{"compound": "AlB3N2P2", "space_group": "Cm", "method": "rSCAN", "calculated band gap E_g [eV]": 1.1}
{"compound": "AlBN2", "space_group": "P3m1", "system": "(11-20) surface, 7.1 Å film", "method": "r²SCAN", "calculated band gap E_g [eV]": 2.6}
{"compound": "Pt2SSe2Te", "space_group": "Cm", "system": "(010) face, slab thickness = 5.7 Å", "method": "GGA-PBE", "calculated band gap E_g [eV]": 0.0}
{"compound": "Zn2SSe", "space_group": "P3m1", "system": "(11-20) surface, 5.9 Å film", "method": "HSE06@PBE", "calculated band gap E_g [eV]": 3.5}
{"compound": "GaS", "space_group": "R3m", "system": "sheet, 1 layer", "method": "HSE06@PBE", "calculated band gap E_g [eV]": 3.3, "experiment": "GaS (3-layer polytype, R3m): band gap 2.53 eV (nanostructure, optical)"}
{"compound": "TiMoN2O2", "space_group": "C2/m", "system": "(001) face, slab thickness = 12.6 Å", "method": "optB88-vdW", "calculated band gap E_g [eV]": 1.3}
{"compound": "YGaAl2N4", "space_group": "C2/m", "system": "(010) surface, 4.6 Å film", "method": "HSE", "calculated band gap E_g [eV]": 0.0}
{"compound": "In4Ga2AsP5", "space_group": "Cm", "method": "HSE", "calculated band gap E_g [eV]": 1.5}